Computed values

* GeSi9 (R3m), P substituting for Si (site 4 of 9), 1 in 36: r2SCAN meta-GGA substitutional energy 0.28 eV
* trigonal Pt3S2Se4 (P3m1, #156), neutral S vacancy defect (VS) (site 2 of 2), supercell of 36 atoms: DFT-LDA DOS within ~0.4 eV of EF 0.278 states/eV per atom
* orthorhombic aluminum oxychloride (AlOCl) (Pmmn, #59): HSE06@PBE calculated E_gap 7.27 eV
* ZnIn2Se4 (I-4), under +0.75% of biaxial strain in the (001) plane: HSE06@PBE calculated width of the largest electronic gap close to EF 1.804 eV, calculated ε(lowest unoccupied) − ε(highest occupied) 1.804 eV [experimental value: unstrained ZnIn2Se4 (I-4): band gap 1.82 eV]
* trigonal hafnium ditelluride (HfTe2) (P-3m1, #164), Bi-on-Te substitution (BiTe), sublattice concentration 1/18: optB88-vdW (remark: doubtful: it includes the strain energy of another functional's geometry) substitutional energy 1.74 eV
* rhombohedral CrZr2HfN4 (R3m, #160), Mo-on-Cr substitution (MoCr), sublattice concentration 1/4: DFT (PBE) DOS within ~0.4 eV of EF 0.321 states/eV per atom, electron spin polarization in an energy window around EF -6.64 %, total magnetic moment per cell 7.426 μB, largest local magnetic moment (spin contribution) 2.292 μB
* monoclinic GeSi5N8 (Pm, #6), neutral Si vacancy defect (VSi) (site 2 of 5), supercell of 28 atoms: DFT (PBE) mean radial shift ⟨Δr⟩ of the defect's first neighbours (negative if inward) 0.121 angstrom, maximum atomic displacement in the host lattice 0.165 angstrom
* hexagonal Rb3Sb (P63/mmc), (0001) surface, 5.6 Å film: HSE06@PBE calculated lowest direct bandgap 0.968 eV [experimental value: Rb3Sb (cubic, Li3Bi type, Fm-3m): band gap 1.0 eV (p-type)]
* pyrite iron disulfide (Pa-3, #205), Co-on-Fe substitution (CoFe), sublattice concentration 1/8: DFT (PBE) (remark: doubtful) total magnetic moment per cell 0.330 μB, largest local magnetic moment (spin contribution) 0.164 μB
* trigonal lithium indium telluride (LiInTe2) (P3m1, #156), (11-20) slab, film 11.3 angstroms in thickness: HSE06 hybrid DFT calculated lowest direct bandgap 1.709 eV [experimental value: bulk LiInTe2 (tetragonal, I-42d): band gap 1.5 eV (direct)]
* KSnAs (P63mc), (10-10) surface, 14.2 Å film: PET-MAD-S 1.6 (machine-learned potential) (remark: doubtful: the cells may differ in a second way, such as a distortion that only some of them made, so their differences needn't come from the stated change) γ_surf 0.63 J m⁻²
* monoclinic VHfSe4 (P2/m, #10): PBE+D3(BJ) enthalpy of formation -0.96 eV/atom
* BiSbSeTe2, free-standing 2D crystal: r2SCAN+rVV10 E_vac − E_CBM 4.40 eV
* trigonal AlGaP2 (P3m1, #156), neutral P on the Ga site (PGa), 36-atom supercell, referenced to the pure elements: DFT (PBEsol) formation energy 2.48 eV
* boron nitride (BN), free-standing 2D crystal: vdW-DF-C09 E_vac − E_CBM 1.44 eV
* (11-20)-oriented trigonal GaInN2 surface (P3m1, #156), film 8.4 angstroms in thickness: PBE+D4 E_vac − E_CBM 4.59 eV
* C54 titanium digermanide (Fddd, #70): optB88-vdW (remark: doubtful: it includes the strain energy of another functional's geometry) enthalpy of formation -0.33 eV/atom
* NaNO2 (Imm2), (010) surface, 8.1 Å film: MACE-MPA-0+D3(BJ) (machine-learned potential) γ_surf 0.56 J m⁻²
* NiFeB2, (010) slab, ca. 9 Å thick, in the ordered crystal's own setting: DFT-LDA calculated E_gap 0.00 eV
* FeB-type titanium monosilicide, Bi-on-Si substitution (BiSi), dopant: Bi, 6.25%: DFT-LDA DOS within ~0.4 eV of EF 0.420 states/eV per atom
* GeSb2Se4 (R3m): AM05 (remark: doubtful: the gap is so narrow that the bands may be inverted) effective mass of electrons 0.16 m0
* orthorhombic Al5Ti3 (Pmmm, #47), neutral Ti vacancy defect (VTi) (next to 10 Al and 2 Ti), supercell of 32 atoms: DFT (PBEsol) mean radial shift ⟨Δr⟩ of the defect's first neighbours (negative if inward) -0.027 angstrom, maximum atomic displacement in the host lattice 0.106 angstrom
* rhombohedral germanium telluride, I-on-Te substitution (ITe), sublattice concentration 1/16: DFT (PBEsol) a 4.152 angstrom, length of lattice vector c 10.47 angstrom, average nearest-neighbor distance at the 6-coordinate dopant site 3.079 angstrom, ΔV_atom/V_atom 0.088 %
* delta-AuSn (P63/mmc), (11-20) surface, 6.5 Å film: DFT (PBEsol) DOS within ~0.2 eV of EF 0.709 states/eV per atom
* GaAlAs2 (R3m), (11-20) surface, 4.0 Å film: r2SCAN meta-GGA ionization potential (IP) 5.70 eV
* rock-salt PbSe (Fm-3m), neutral Pb interstitial, 32-atom cell: HSE06 hybrid DFT (remark: doubtful) total magnetic moment per cell 2 μB
* orthorhombic VTi3O8 (C222, #21): DFT-LDA cell volume per atom 10.8 Å³/atom
* (010)-oriented orthorhombic Ni2GeSi surface (Pmn2_1, #31), film 16.2 angstroms in thickness: DFT-LDA work function φ 4.94 eV
* (11-20)-oriented rhombohedral AlInO3 surface (R3c, #161), film 7.7 angstroms in thickness: vdW-DF ionization potential (IP) 6.66 eV
* (11-20)-oriented trigonal AlGaInSb3 surface (P3m1, #156), film 8.9 angstroms in thickness: DFT (PBE) (remark: doubtful: it includes the strain energy of another functional's geometry) γ_surf 0.40 J m⁻²
* (100)-oriented orthorhombic Cd2SSe surface (Pmn2_1, #31), film 4.2 angstroms in thickness: DFT-LDA average nearest-neighbor distance 2.453 angstrom, slab thickness d between the centres of the outermost atoms 2.687 angstrom, shortest interatomic distance 2.419 angstrom
* (11-20)-oriented rhombohedral AlAg surface (R-3m, #166), film 13.3 angstroms in thickness: PET-MAD-S 1.6 (machine-learned potential) γ_surf 1.07 J m⁻²